Experiment gives AgTe (Pnma) a band gap of 0.73 eV (orthorhombic).
Q: What does PBE+D3 give for empressite (AgTe)?
A: The computed bandgap energy is 0.24 eV.

When MgSiP2 (I-42d) is measured, the band gap is 2.2 eV.
Q: What does DD-RSH-CAM give for chalcopyrite MgSiP2 [No. 122] (r2SCAN-optimized structure)?
A: The computed bandgap energy is 2.18 eV.

As measured, KYbSiS4 (monoclinic) has a band gap of 2.34 eV (single crystal).
Task: estimate the LDA result for KYbSiS4 [No. 4].
Answer: computed bandgap energy 0.00 eV

Q: What does AM05 give for CaAl2Si2O7(OH)2·H2O [Cmcm]?
A: The computed bandgap energy is 5.31 eV.

Experiment gives CaTe (Fm-3m) an optical gap of 4.1 eV.
Task: estimate the r²SCANh result for rock-salt CaTe [No. 225].
Answer: computed bandgap energy 2.48 eV

Q: What does HSE06 give for EuB6 [No. 221] (r2SCAN-optimized structure)?
A: The computed bandgap energy is 0.00 eV.

Experimentally, HfNiSn (F-43m) has a band gap of 0.49 eV (roughly, above 200 K, from the activation of conduction, on a single crystal).
Task: estimate the HSEsol result for MgAgAs-type HfNiSn.
Answer: computed bandgap energy 0.49 eV

Task: estimate the HSEsol result for Tl3CuNb2Se12 [No. 14].
Answer: computed bandgap energy 1.64 eV

Experimentally, PdS (P42/m) has a band gap of 1.6 eV (approximate, n-type).
Task: estimate the r²SCAN-L result for vysotskite (PdS).
Answer: computed bandgap energy 0.08 eV

Experimentally, CsCl (Pm-3m) has a band gap of 8.0 eV.
Q: What does G₀W₀@r²SCAN, plus r²SCAN's shift by spin-orbit coupling give for alpha-CsCl [Pm-3m] (on the r2SCAN+rVV10 structure)?
A: The computed bandgap energy is 8.34 eV.

When Tl3AsS4 (Pnma) is measured, the band gap is 1.8 eV.
Q: What does AM05 give for Tl3AsS4 [Pnma]?
A: The computed bandgap energy is 1.59 eV.

Task: estimate the PBEsol result for BaNiF4 [No. 36].
Answer: computed bandgap energy 1.40 eV